Calculated properties

[GGA-PBEsol] Ca2O8Zr3 [C2/m]: electron effective mass m* = 1.04 m0
[HSE] 15R-SiC [R3m], +1.6% uniaxial strain along [11-20], other dimensions held: mean NN distance = 1.887 Å, shortest center-to-vertex distance in the C coordination polyhedron = 1.886 Å, longest C–neighbour distance in the first coordination sphere = 1.899 Å
[GGA-PBEsol] fluorite-type Cl2Sr [Fm-3m], biaxially strained by -2.4% in the (111) plane: calculated E_gap = 5.3 eV; vs expt.: unstrained Cl2Sr (Fm-3m): band gap 7.5 eV (Cl K and L2)
[HSE] GaNbO4 [I-4m2]: V/N = 12 A^3/atom; vs expt.: GaNbO4 (C2): volume 12.59 Å³/atom (diffraction)
[DFT-LDA] rhombohedral Sb2Te3, -1.6% axial strain in the [1-100] direction: V/N = 31 A^3/atom; vs expt.: unstrained Sb2Te3 (R-3m): volume 31.97 Å³/atom (302 K, diffraction)
[OFR2] CoHfRuZn [F-43m]: density of states within about 0.2 eV of the Fermi energy = 0.928 states/eV per atom, average v_F = 3.007 10⁵ m/s
[r2SCAN+SOC] Ag5In [P-6m2]: formation enthalpy = 0.0 eV/atom
[HSE] tetragonal O3W [P4/ncc], biaxially strained by +2% in the (001) plane: calculated E_gap = 1.7 eV; vs expt.: unstrained O3W (monoclinic): band gap 2.6 eV (approximate value)